Task: estimate the r²SCAN result for MnAs$_{2}$ (Pa$\bar{3}$, no. 205).
Answer: volume 18.6 Å³ per atom

Q: What does r2SCAN+U give for ScMoO3 (R3c)?
A: The volume is 11.9 Å³ per atom.

Task: estimate the r²SCAN result for Ir$_{2}$AcGe$_{2}$ (I4/mmm, no. 139).
Answer: density 12.72 g/cm³, energy above competing phases 10 meV/atom, cohesive energy 5.90 eV/atom and states at Fermi level 0.31 per eV per atom

Q: What does r²SCAN give for LaLiCs$_{2}$As$_{2}$ (Ibam, no. 72)?
A: The net magnetic moment is 0.00 μB per atom.

Q: What does r²SCAN give for InAgGd (P$\bar{6}$2m, no. 189)?
A: The volume is 23.6 Å³ per atom.

Task: estimate the r²SCAN result for Sr$_{4}$LiB$_{3}$N$_{6}$ (Im$\bar{3}$m, no. 229).
Answer: volume 14.7 Å³ per atom
Experimentally, it has a volume of 14.80 Å³/atom (diffraction).

Task: estimate the r²SCAN result for BiK$_{6}$Sb (Fm$\bar{3}$m, no. 225).
Answer: density 2.87 g/cm³, energy above competing phases 185 meV/atom, cohesive energy 1.59 eV/atom and states at Fermi level 0.09 per eV per atom

Q: What does r²SCAN give for WGa$_{2}$PtO$_{6}$ (Cmmm, no. 65)?
A: The computed band gap is 0.00 eV.

Task: estimate the r2SCAN+U result for MoTiMn$_{2}$O$_{6}$ (P1, no. 1).
Answer: computed band gap 1.43 eV

Task: estimate the r2SCAN+D4 result for NO$_{2}$ (nitrogen dioxide) (P2$_{1}$/m, no. 11).
Answer: density 1.99 g/cm³ and energy above competing phases 99 meV/atom
Experimentally, NO2 (solid, Im-3) has a density of 1.979 g/cm³ (78 K).

Task: estimate the r2SCAN+U result for BaNi(BO3)2 (R-3).
Answer: net magnetic moment 0.00 μB per atom

Q: What does r²SCAN give for Zn$_{5}$Ca$_{3}$Ge (Imm2, no. 44)?
A: The volume is 20.6 Å³ per atom.

Task: estimate the GGA-PBE result for Zr3Ti2Ga3 (P63/mcm).
Answer: largest atomic moment 0.39 μB, magnetisation 0.00 T, size of the spin polarisation at Fermi level 0.0 % and lead of parallel spins over the best other order 0.0 meV per magnetic atom

Q: What does r²SCAN give for K$_{2}$BaO$_{4}$ (Ibam, no. 72)?
A: The net magnetic moment is 0.00 μB per atom.

Q: What does r²SCAN give for Mn2CoP2 (P42/nmc)?
A: The largest atomic moment is 3.42 μB, the magnetisation is 0.00 T, the size of the spin polarisation at Fermi level is 0.0 % and the lead of parallel spins over the best other order is -54 meV per magnetic atom.

Task: estimate the r2SCAN+rVV10 result for NaH$_{4}$BO$_{4}$ (sodium tetrahydroxyborate) (Cc, no. 9).
Answer: formation energy -1.63 eV per atom
As measured, NaH4BO4 (P-1) has a formation enthalpy of -378 kcal/mol (298 K).